crystal & symmetry & system & method & remark & result & experiment \\
\hline
Zn2SSe & P-4m2 & -2.4% biaxial strain in the (001) plane & SevenNet-0+D3(BJ) (machine-learned potential) & - & total energy per atom referenced to zero strain 5.350 meV atom⁻¹; average in-plane normal stress (+ tensile, − compressive) -1.718 GPa & - \\
Ba2 Mo1 O6 Zr1 & Fm-3m & - & PBEsol & - & average DOS within approximately ±0.2 eV of the Fermi level 0.380 states/eV per atom; degree of spin polarisation around E$_F$ 22.25 % & - \\
F18 Ge1 Li6 Mn2 & P321 & - & r2SCAN & - & max. atomic spin moment m$_s$ 2.820 μB & - \\
Ba3SrTa2O9 & P-3m1 & -2% biaxial strain in the (11-20) plane & HSE06@PBE & - & calculated direct gap E$_g$,dir 5.253 eV & - \\
K1 La1 O6 Sn2 & Fm-3m & - & PBE & - & min. optical phonon freq. at Γ (imag. as negative) -231.2 cm^-1 & - \\
B2 FeRh & Pm-3m & - & optB88-vdW & - & mean atomic volume 13 Å3/atom & volume = 13.41 Å³/atom (diffraction) \\
Ba1 O6 Sr1 Zr2 & Pmm2 & - & vdW-DF-cx & doubtful: it includes the strain energy of another functional's geometry & ΔE relative to I-42m 13.21 meV atom⁻¹ & - \\
Ge1 Pd2 Si1 & P2$_1$ & (001) biaxial strain, ε = -0.8% & PBEsol & - & average DOS within approximately ±0.2 eV of the Fermi level 0.290 states/eV per atom; total energy per atom referenced to zero strain 0.682 meV atom⁻¹; average in-plane normal stress (+ tensile, − compressive) -0.951 GPa & - \\